Calculations on BaC2 (I4/mmm, no. 139) (in the SrC2 lattice) with HSE06@PBE yield a calculated smallest direct gap of 2.370 eV. Calculations on B20 RuSi with LAK yield a calculated smallest direct gap of 0.479 eV. Experimentally, it has a band gap of 0.26 eV (electrical transport). Calculations on PbSiAs2 (P3m1, no. 156) with PBEsol yield a ρ of 6.012 g/cm^3, an avg. NN distance rNN of 2.530 Å, a length of lattice vector a of 4.366 Å, a c lattice constant of 6.443 Å and an As-site bond length averaged over the 8 nearest neighbours of 3.076 Å. Calculations on V3S4 (P63/m) (+1.6% uniaxial strain along [11-20], other dimensions held) with r2SCAN yield an electronic density of states near the Fermi level (within about 0.4 eV) of 0.516 states/eV per atom, a total energy per atom referenced to zero strain of 1.710 meV/atom and a σ_uniaxial (tensile > 0) of 2.088 GPa.